Ge2Bi2STe4 (Cm) / PBE / V/N 32 Å³/atom
MgHgTe2 (Fd-3m) / LDA / DOS within ~0.4 eV of EF 0.463 states/eV per atom
CuAlW2O8 (C2/c, No. 15) / PBEsol / formation enthalpy -2.1 eV/atom
NiPt (R-3m), +2.4% uniaxial strain along [0001] / LDA / DOS within ~0.2 eV of EF 1.628 states/eV per atom / avg. Fermi velocity vF 3.213 10⁵ m/s / spin polarisation of the electronic states near the Fermi level -60.92 % / largest local magnetic moment (spin contribution) 0.731 μ_B [experiment: unstrained Ni0.5Pt0.5 (alloy, Fm-3m): ordered moment = 0.28 μB (for Ni, magnetic diffuse neutron scattering)]
alpha-LiGaO2, +1.2% uniaxial deformation along [11-20] / PBEsol / me* 0.40 m_e
Al5NP4 (Imm2, No. 44), +1.6% [010] uniaxial strain, lateral dimensions fixed / PBE / hole eff. mass (directional harmonic avg.) 0.446 m_e / strain energy 2.673 meV atom⁻¹ / uniaxial stress σ (positive in tension) 2.929 GPa
FeCoPt2 (Fm-3m) / PBEsol (remark: not the ground state) / ρ 15.73 g/cm3 / ⟨dNN⟩ 2.587 Å / unit-cell parameter a 5.974 Å / mean distance between the platinum site and the 8 closest atoms 2.587 Å
LiAgGa2O4 (P3m1, No. 156), +2.4% uniaxial deformation along [0001] / PBEsol / unit-cell parameter a 3.109 Å / cell length c 23.20 Å / ρ 5.442 g/cm3 / ⟨dNN⟩ 1.889 Å / minimum first-shell coordination distance d_min of Li 1.907 Å / distance from lithium to the furthest atom in its first coordination sphere 2.138 Å
PdNiSi2 (Pmn21, No. 31) / PBEsol / unit-cell parameter a 3.392 Å / b-axis length 5.363 Å / cell length c 5.825 Å / ρ 6.936 g/cm3 / ⟨dNN⟩ 2.332 Å / minimum first-shell coordination distance d_min of Pd 2.330 Å
La2Y3LuO9 (Cm) / PBE / formation enthalpy -3.5 eV/atom
W3MoS8 (P-6m2, No. 187) / HSE06 / computed bandgap 1.4 eV [experiment: Mo0.25W0.75S2 (alloy, P63/mmc): optical gap = 1.9 eV (1 layer, reflectance contrast at room temperature)]
Cu2GaAlO4 (P-3m1, No. 164) / LDA / formation enthalpy -1.9 eV/atom
LiMgPt4 (P-6) / LAK (remark: doubtful: it includes the strain energy of another functional's geometry) / formation enthalpy -0.5 eV/atom
t-ZrO2 / PBEsol / computed bandgap 4.0 eV [experiment: band gap = 5.8 eV (tetragonal)]
K3Na2Cl5 (Immm, No. 71), -0.5% uniaxial deformation along [010] / PBEsol / unit-cell parameter a 4.169 Å / b-axis length 6.022 Å / cell length c 21.28 Å / ρ 2.117 g/cm3 / ⟨dNN⟩ 2.893 Å / minimum first-shell coordination distance d_min of Cl 2.782 Å
delta-GaSe (P63mc, No. 186), (0001)-plane biaxial strain: +1.5% / PBE+D3(BJ) / me* 0.09 m_e [experiment: unstrained GaSe (hexagonal, P63/mmc): electron mass = 1.6 m_e (along c)]